First-principles data

Experimentally, unstrained Ba2ZrTiO6 (alloy, Pm-3m) has a band gap of 3.3 eV (diffuse reflectance). With GGA-PBE, we obtain for tetragonal Ba2ZrTiO6 (P4/mmm) (biaxial ε∥ = +1.5%, (110) plane) a computed band gap Eg of 2.10 eV.
Measurements on unstrained LaCuOSe (tetragonal, P4/nmm) find a band gap of 2.82 eV (direct). Calculations on tetragonal LaCuOSe (P4/nmm) (biaxial ε∥ = -2.4%, (001) plane) with WC yield a computed band gap Eg of 1.46 eV.
With HSEsol, we obtain for rhombohedral MoSTe (R3m) (biaxial ε∥ = -1.2%, (0001) plane) a computed band gap Eg of 0.79 eV.
With LDA, we obtain for hexagonal CaCdSn (P-62m) (under +3.38% shear between [11-20] and [1-100]) a computed band gap Eg of 0.00 eV.
Experiment gives TiO2 (P42/mnm) a band gap of 3.0 eV (rutile, bulk). With GGA-PBE, we obtain for rutile TiO2 (P42/mnm) a computed band gap Eg of 1.89 eV.
With GGA-PBE, we obtain for TaNbN2 (P4/mmm) a computed band gap Eg of 0.00 eV.
With GW (G₀W₀@LDA), we obtain for hexagonal MoSeTe (P63mc) (under an applied pressure of 8 GPa) (remark: doubtful: the step to a band edge, which was taken from another method's bands, may not hold here) a computed band gap Eg of 0.00 eV.
With HSE03, we obtain for cubic SiC7 (P-43m) a computed band gap Eg of 3.53 eV.